Simulation summary

- trigonal In2Ge2O5 (P-3m1): r²SCAN+rVV10 conduction-band effective mass 0.20 mₑ
- hexagonal MgLa2P2Te (P-6m2): PET-OMat-S (machine-learned potential) (remark: doubtful: the cell is unstable against strain in DFT) elastic stiffness coefficient c11 60.49 GPa, elastic stiffness coefficient c12 33.81 GPa, elastic stiffness coefficient c13 31.92 GPa, elastic stiffness coefficient c33 85.82 GPa, elastic stiffness coefficient c44 -7.76 GPa
- SnGeSi (Cm): LDA calculated band-gap energy 0.2 eV
- rhombohedral Ti4CrC5 (R-3m), -1.5% equibiaxial strain in (0001), other strain components zero: GGA-PBE mean nearest-neighbour distance 2.106 Å, distance from chromium to the closest atom in its first coordination shell 2.054 Å, largest Cr–ligand distance in the first coordination shell 2.054 Å
- orthorhombic ordered Ge0.375Si0.625 (Amm2): MACE-MPA-0 (machine-learned potential) ΔEf 0.0 eV/atom
- tetragonal ordered Ga0.4Al0.6As (I-4m2): revPBE+D3(BJ) calculated smallest valence-to-conduction band gap at the same k-point 1.327 eV
- monoclinic Hf2ZrTiO8 (Cm), -3% equibiaxial strain in (010), other strain components zero: GGA-PBEsol conduction-band effective mass 0.83 mₑ
- 3R-AgGaO2: r²SCAN K0 161 GPa; vs measured: bulk modulus 169 GPa (3-layer polytype, powder, synchrotron XRD to 9.7 GPa)